Within PBEsol, Ti3HfSi4 (Pmmm, no. 47) is found to have an average DOS within approximately ±0.2 eV of the Fermi level of 0.526 states/eV per atom.
rock-salt TiN (Fm-3m) (+0.75% uniaxial strain along [110]) was studied in PBEsol, where its average DOS within approximately ±0.2 eV of the Fermi level equals 0.406 states/eV per atom, its average Fermi velocity equals 7.265 10⁵ m/s, its strain energy Es equals 0.747 meV/atom and its longitudinal stress in uniaxial tension (+) or compression (−) equals 3.517 GPa.
AlCuCo2 (P4/mmm, no. 123) was studied in revTPSS, where its average DOS within approximately ±0.2 eV of the Fermi level equals 1.167 states/eV per atom, its spin polarization around the Fermi energy equals -69.81 % and its largest on-site spin moment equals 0.702 μB.
Within revPBE, Ba2FeNbO6 (P4/mmm) (+3% biaxial strain in the (001) plane) is found to have an average DOS within approximately ±0.2 eV of the Fermi level of 0.202 states/eV per atom, a spin polarization around the Fermi energy of -43.92 % and a largest on-site spin moment of 3.757 μB.
Within r²SCAN, Mo2W3Nb (Amm2, no. 38) (+1.5% uniaxial strain along [010]) is found to have an average DOS within approximately ±0.2 eV of the Fermi level of 0.410 states/eV per atom, a strain energy Es of 3.674 meV/atom and a longitudinal stress in uniaxial tension (+) or compression (−) of 4.996 GPa.
Fe3Sn (Fm-3m) was studied in PW91, where its average DOS within approximately ±0.2 eV of the Fermi level equals 0.893 states/eV per atom, its average Fermi velocity equals 3.270 10⁵ m/s, its spin polarization around the Fermi energy equals -41.98 % and its largest on-site spin moment equals 2.571 μB. When Fe3Sn (P63/mmc) is measured, the ordered moment is 2.2 μB (for Fe, saturation magnetisation).
Within WC, BiInAg (Imm2, no. 44) (+2% uniaxial strain along [010], other dimensions held) is found to have an average DOS within approximately ±0.2 eV of the Fermi level of 0.427 states/eV per atom and an average Fermi velocity of 9.269 10⁵ m/s.
Within r²SCAN, Pd2TaHfSi4 (Pm, no. 6) (+1% biaxial strain in the (100) plane) is found to have an average DOS within approximately ±0.2 eV of the Fermi level of 0.279 states/eV per atom, a strain energy Es of 2.153 meV/atom and an average in-plane stress (tensile positive) of 2.203 GPa.
Sn2SeTe3 (Pm, no. 6) (on the lattice of Pt2SeTe3) was studied in RPBE, where its average DOS within approximately ±0.2 eV of the Fermi level equals 0.451 states/eV per atom.
Within optB88-vdW, CaBSnN (P4/nmm, no. 129) is found to have an average DOS within approximately ±0.2 eV of the Fermi level of 0.243 states/eV per atom.
Within PBEsol, Ba2TiTaO6 (P4/mmm) (at 12 GPa) is found to have an average DOS within approximately ±0.2 eV of the Fermi level of 0.186 states/eV per atom.
Within PBE, Co4GeSi (P-6m2, no. 187) is found to have an average DOS within approximately ±0.2 eV of the Fermi level of 0.937 states/eV per atom.
Within r²SCAN, AuCuSb (Pmm2) (-1% biaxial strain in the (001) plane) is found to have an average DOS within approximately ±0.2 eV of the Fermi level of 0.350 states/eV per atom.
NbTaZr2Si4 (P2/m, no. 10) was studied in optB88-vdW, where its average DOS within approximately ±0.2 eV of the Fermi level equals 0.598 states/eV per atom.
Within PBE, Bi2RuFeO6 (R3) (-1.2% biaxial strain in the (0001) plane) (remark: not the ground state) is found to have an average DOS within approximately ±0.2 eV of the Fermi level of 0.679 states/eV per atom, a largest on-site spin moment of 3.444 μB and an average in-plane stress (tensile positive) of -2.614 GPa.
Within PBE, B2 HfRu (Pm-3m) is found to have an average DOS within approximately ±0.2 eV of the Fermi level of 0.231 states/eV per atom and an average Fermi velocity of 6.962 10⁵ m/s.
Within r²SCAN, Cu3AsS4 (P-43m, no. 215) (on the lattice of Cu3TaS4) (remark: doubtful) is found to have an average DOS within approximately ±0.2 eV of the Fermi level of 0.274 states/eV per atom.
Within r²SCAN, AlSb (P4/mmm, no. 123) is found to have an average DOS within approximately ±0.2 eV of the Fermi level of 0.505 states/eV per atom and an average Fermi velocity of 13.69 10⁵ m/s.
Within optB88-vdW, TaSn2S3Se3 (P3m1) (at 0.5 GPa) is found to have an average DOS within approximately ±0.2 eV of the Fermi level of 0.284 states/eV per atom.
Cu3Se2 (Cmm2) was studied in revPBE, where its average DOS within approximately ±0.2 eV of the Fermi level equals 0.845 states/eV per atom.
Within r²SCAN, η-InCu2 is found to have an average DOS within approximately ±0.2 eV of the Fermi level of 0.173 states/eV per atom.
Pd2Pt2Si3Ge (Pm, no. 6) was studied in MS2, where its average DOS within approximately ±0.2 eV of the Fermi level equals 0.273 states/eV per atom.
Within TPSS, RuSnAs2 (R3m, no. 160) (at 1 GPa) is found to have an average DOS within approximately ±0.2 eV of the Fermi level of 0.605 states/eV per atom and an average Fermi velocity of 4.702 10⁵ m/s.
ScTaC2 (R-3m) (-0.8% biaxial strain in the (0001) plane) was studied in PBE, where its average DOS within approximately ±0.2 eV of the Fermi level equals 0.145 states/eV per atom, its strain energy Es equals 2.783 meV/atom and its average in-plane stress (tensile positive) equals -4.318 GPa.
PrNi2B2C (I4/mmm) was studied in PBE, where its average DOS within approximately ±0.2 eV of the Fermi level equals 1.562 states/eV per atom, its spin polarization around the Fermi energy equals 70.12 % and its largest on-site spin moment equals 1.753 μB.
TaZr5C4 (P3m1, no. 156) (at 4.5 GPa) was studied in PW91, where its average DOS within approximately ±0.2 eV of the Fermi level equals 0.514 states/eV per atom.
MoW4N5 (P-6m2, no. 187) was studied in r2SCAN+rVV10, where its average DOS within approximately ±0.2 eV of the Fermi level equals 0.541 states/eV per atom.
Within r²SCAN, rock-salt GaP is found to have an average DOS within approximately ±0.2 eV of the Fermi level of 0.517 states/eV per atom, an average Fermi velocity of 8.149 10⁵ m/s and an energy relative to wurtzite of 456.0 meV/atom.
Within RPBE, Sn2Cu5Ag (Pm, no. 6) (+1% biaxial strain in the (001) plane) is found to have an average DOS within approximately ±0.2 eV of the Fermi level of 0.264 states/eV per atom.
AsNbTe4 (Cmmm) (at 0.5 GPa) was studied in PBE+SOC (remark: doubtful), where its average DOS within approximately ±0.2 eV of the Fermi level equals 0.483 states/eV per atom.
VMoS4 (P-6m2, no. 187) was studied in PBE, where its average DOS within approximately ±0.2 eV of the Fermi level equals 0.278 states/eV per atom, its spin polarization around the Fermi energy equals -39.55 % and its largest on-site spin moment equals 0.708 μB.
Cu2Te (Fm-3m, no. 225) (at 6 GPa) was studied in LDA (remark: doubtful), where its average DOS within approximately ±0.2 eV of the Fermi level equals 0.055 states/eV per atom.